DFT results

formula & space group & system & measured & method & result \\
\hline
rubidium platinum selenide RbPt$_{2}$Se$_{3}$ & R$\bar{3}$m & on the lattice of CsPt2Se3 & - & hybrid DFT (HSE06) & calculated band gap 1.83 eV \\
ordered BaTe$_{0.6}$S$_{0.2}$Se$_{0.2}$ & Cm & +5.4% shear strain between [001] and [010] & - & hybrid DFT (HSE06) & calculated E$_{g}$^dir 2.652 eV; elastic strain energy 9.440 meV per atom; shear stress σ$_{s}$ 1.406 GPa \\
HfRu2Ti & P4/mmm & - & - & DFT (r2SCAN) & heat of formation -0.82 eV per atom \\
GeBi$_{4}$Te$_{7}$ & P$\bar{3}$m1 & -3% biaxial strain in the (0001) plane & unstrained GeBi4Te7 (P-3m1): a = 4.353, c = 23.939 Å (300 K, powder XRD); unstrained GeBi4Te7 (hexagonal, P-3m1): density 7.61 g/cm³ & r2SCAN+rVV10 & unit-cell parameter a 4.228 angstrom; unit cell dimension c 25.20 angstrom; mass per unit volume 7.668 g cm⁻³; average nearest-neighbor distance 3.028 angstrom; shortest Te–X distance (X in the first shell) 2.963 angstrom; maximum first-shell Te–neighbour separation r$_{max}$ 3.244 angstrom \\
ordered Cd$_{0.75}$Zn$_{0.25}$S$_{0.75}$Te$_{0.25}$ & P3m1 & - & - & r2SCAN+D4 & calculated E$_{g}$^dir 0.197 eV \\
Mg4NbS4O & Cm & - & - & DFT (PBEsol) & heat of formation -1.35 eV per atom \\
lead magnesium zinc selenide PbMg$_{2}$ZnSe$_{4}$ & Pm & on the lattice of PbCd2ZnSe4 & - & DFT (r2SCAN) & lowest optical phonon frequency at Γ (imaginary shown as negative) 32.07 cm⁻¹ \\
intermetallic AlRu & P4/mmm & - & AlRu (Pm-3m): resistivity 14.3 μΩ cm (polycrystal, 300 K, van der Pauw) & DFT (r2SCAN) & intrinsic resistivity at 300 K 6.8 uOhm cm \\